At the r²SCAN+rVV10 level, the (213) surface of AgCuZnSnTe4 [I-4] shows a surface formation energy of 0.51 J m⁻².
At the PBEsol level, Hf₃Sb [I4̄] shows a net magnetization of 0.00 Bohr magnetons per atom.
According to r²SCAN, Al₂InAu₆(111̄) surface [C2/c] has a surface formation energy of 0.80 J m⁻².
At the r²SCAN+rVV10 level, TlSbP₂O₈ [P3̄] shows a mass density of 5.06 g cm⁻³, a ΔE vs. competing phases of -21 meV per atom and a crystal binding energy relative to isolated atoms of 4.94 eV atom⁻¹.
At the r²SCAN level, ThAsSe [P4/nmm] shows a formation energy of -1.64 eV atom⁻¹.
According to r²SCAN+D4, AgAlP2Se6 [C2] has a volume per atom of 23.7 Å3/atom.
According to PBEsol, Sn₂Al₂La₃ [Immm] has a mass density of 5.97 g cm⁻³, a ΔE vs. competing phases of 35 meV per atom and a density of states at the Fermi level of 0.66 per eV per atom.
At the PBEsol level, Ni₈Si [I4/mmm] shows a mean energy for a set of vacant lattice sites of 1.43 eV.
At the HSE06 level, CrB₁₁S₁₂O₅₄ [P1] shows a calculated band-gap energy of 4.19 eV.
At the r²SCANh level, Ga₁₆Cu₁₅NaTe₁₆S₁₆ [P1] shows a calculated E_gap with SO coupling of 1.57 eV, a mass density of 5.28 g cm⁻³ and a ΔE vs. competing phases of 48 meV per atom.
At the the study of doping limits (r²SCAN, against HSE06's band edges) level, InEr₃S₆ [Cmc2₁] shows an n-type doping limit (E_CBM − E_F) of 0.488 eV and a p-type doping limit above the VBM of 0.16 eV.
At the r²SCAN+rVV10 level, Y₃CsO₅(101) surface [Pnma] shows an ionisation energy of 3.81 eV.
At the r²SCAN level, BeNi₂Si(110) surface [Fm3̄m] shows a meta-GGA (r2SCAN) adsorption energy for *H of -0.58 eV, a CO adsorption energy (r2SCAN) of -1.32 eV and an E_ads(H) − E_ads(CO) (r²SCAN) of 0.74 eV.
At the GLLB-SC level, ZnMg₂S₃ [Cc] shows a calculated GLLB-SC direct–fundamental gap difference of 0.00 eV.
As measured, GaRu (Pm-3m) has a volume of 13.64 Å³/atom (diffraction). At the r²SCAN level, B2 GaRu [Pm3̄m] shows a volume per atom of 13.5 Å3/atom.
At the r²SCAN level, GaCaP(101) surface [Pnma] shows a surface formation energy of 0.80 J m⁻².